P3-NaVS2
functional: DFT-PBEsol
near-Fermi-level density of states (DOS, window half-width ≈ 0.2 eV): 1.047 states/eV per atom
mean Fermi velocity ⟨v_F⟩: 0.839 10⁵ m/s
electron spin polarization in an energy window around E_F: 98.76 %
largest atomic spin magnetic moment: 1.802 μ_B

WSTe (R3m, rhombohedral)
functional: DFT (LDA)
average electron effective mass: 0.43 m0

Cd7ZnS8 (P3m1, trigonal), (11-20) in-plane biaxial strain of +1.6%
functional: DFT (LDA)
average electron effective mass: 0.10 m0

RbKNb2O6 (Amm2, orthorhombic)
functional: MACE-MPA-0 (machine-learned potential)
mean atomic volume: 14.2 Å³ per atom

MgZn6O7 (Imm2, orthorhombic), (001) in-plane biaxial strain of +3%
functional: rigid-ion Morse (force field)
strain energy per atom: 4.109 meV per atom
mean in-plane normal stress in the tension-positive convention: 1.690 GPa

Ga4Te2SeS (P3m1, trigonal)
functional: MACE-MPA-0+D3(BJ) (machine-learned potential)
B_0: 31 GPa

C3Si (P3m1, trigonal), +1.2% [0001]/[1-100] shear strain
functional: GW (G0W0@PBE)
calculated bandgap: 2.01 eV

RbO3Cl (R3m, rhombohedral)
functional: DFT-PBE
total (electronic + ionic) dielectric constant: 5.6

MgFeGe (P-62m, hexagonal)
functional: SevenNet-0 (machine-learned potential)
formation energy from the elements: -0.22 eV atom⁻¹

SrFe2P4O14 (P-1, triclinic), (001)-layered antiferromagnetic order
functional: SCAN
largest atomic spin magnetic moment: 4.214 μ_B

PdNiSi2 (Pmn21, orthorhombic), (100) in-plane biaxial strain of +1%
functional: SevenNet-l3i5 (machine-learned potential)
mean atomic volume: 13.7 Å³ per atom

Ti3CN2 (P21/m, monoclinic)
functional: DFT-PBE
smallest first-neighbour distance of titanium: 2.112 angstrom
maximum distance from Ti to its first-shell neighbors: 2.158 angstrom

In2AuSb3 (Cc, monoclinic)
functional: DFT-PBEsol
formation energy from the elements: 0.05 eV atom⁻¹

α-quartz silica, (0001) in-plane biaxial strain of -1%
functional: DFT-PBE
lowest Γ-point phonon frequency excluding acoustic modes (imaginary reported as negative): 116.2 cm-1
direction-averaged optical dielectric constant: 2.442
direction-averaged n(0): 1.563
birefringence n_∥ − n_⊥ relative to the optic axis: 0.013
measured: unstrained SiO2 (quartz, P3121): refractive index 1.5418 (at 656.3 nm, 293 K), size of the birefringence 0.009 (approximate value); unstrained SiO2 (α-quartz, P3121): electronic permittivity 2.4

MgCdZn2Te4 (P-4m2)
functional: DFT-PBE
orientationally averaged effective hole mass (harmonic average): 0.224 m0
Hill shear modulus: 16.61 GPa
VRH Young's modulus: 43.56 GPa
elastic modulus C11: 64.64 GPa
elastic modulus C12: 18.61 GPa

ReMoN2O2 (Pc, monoclinic)
functional: DFT-PBE
smallest first-neighbour distance of molybdenum: 2.020 angstrom
maximum distance from Mo to its first-shell neighbors: 2.150 angstrom

MnMgSSe, two-dimensional structure, using the MnFeSSe cell parameters
functional: DFT-HSE06
largest atomic spin magnetic moment: 4.282 μ_B

CdSiN2 (R3m, rhombohedral)
functional: DFT-PBE
mean atomic volume: 12.5 Å³ per atom

SrCaTiMnO6 (Pmmm, orthorhombic), +1.5% equibiaxial strain in (001), other strain components zero
functional: PET-OMat-S (machine-learned potential)
strain energy per atom: 5.843 meV per atom
mean in-plane normal stress in the tension-positive convention: 5.163 GPa

2H-gallium antimonide, (0001) in-plane biaxial strain of +1%
functional: DFT-r2SCAN
mean atomic volume: 29.1 Å³ per atom

TiWAl4 (Amm2, orthorhombic)
functional: DFT-PBE
formation energy from the elements: -0.23 eV atom⁻¹

BaHoCo4O7 (Cmc21, orthorhombic)
functional: PBE+U
mean atomic volume: 14.0 Å³ per atom

BaSrHf2O6 (I-42m, tetragonal)
functional: PBEsol0
calculated bandgap: 6.02 eV

NiAs-type MgTe (P63/mmc)
functional: GW (G0W0@PBE)
calculated min. direct gap: 2.937 eV
measured: MgTe (F-43m): band gap 3.6 eV

beta-Mn2V2O7 (C2/m)
functional: PW91
largest atomic spin magnetic moment: 4.148 μ_B
measured: Mn2V2O7 (alpha, triclinic, P-1): ordered moment 5.19 μB (single crystal, for Mn, 4 K, single-crystal neutron diffraction refinement)

GeBiSb3Se7 (P3m1, trigonal)
functional: HSE06@PBE
remark: doubtful: the step to a band edge, which was taken from another method's bands, may not hold here
calculated min. direct gap: 0.220 eV

Ni2BiSb (P-6m2, hexagonal)
functional: DFT-PBE
volumetric mass density: 9.888 g cm⁻³
average nearest-neighbor distance: 2.606 angstrom
lattice parameter along the a axis: 4.067 angstrom
unit-cell edge length c: 5.254 angstrom
average Ni-site bond length (8 nearest neighbors): 2.675 angstrom

In6SbAs2P3 (P31m, trigonal), (0001) in-plane biaxial strain of -1%
functional: DFT-PBE
relative change in the (0001) interplanar spacing: 0.521 %

CdNi2Cl6, two-dimensional structure
functional: vdW-DF2
IP: 7.34 eV

HfCo4Al8 (I4/mmm, tetragonal)
functional: PW91
mean atomic volume: 13.8 Å³ per atom

CrSSe (P3m1)
functional: rev-vdW-DF2
near-Fermi-level density of states (DOS, window half-width ≈ 0.2 eV): 0.580 states/eV per atom
mean Fermi velocity ⟨v_F⟩: 3.283 10⁵ m/s
electron spin polarization in an energy window around E_F: 76.10 %
largest atomic spin magnetic moment: 2.361 μ_B

tetragonal silicon disulfide (I-42d, tetragonal)
functional: DFT-PBEsol
remark: without LO-TO splitting
ω_max(Γ): 540 cm-1
measured: SiS2 (bulk chain structure of edge-sharing tetrahedra, Ibam): highest zone-centre phonon 630 cm⁻¹ (Raman)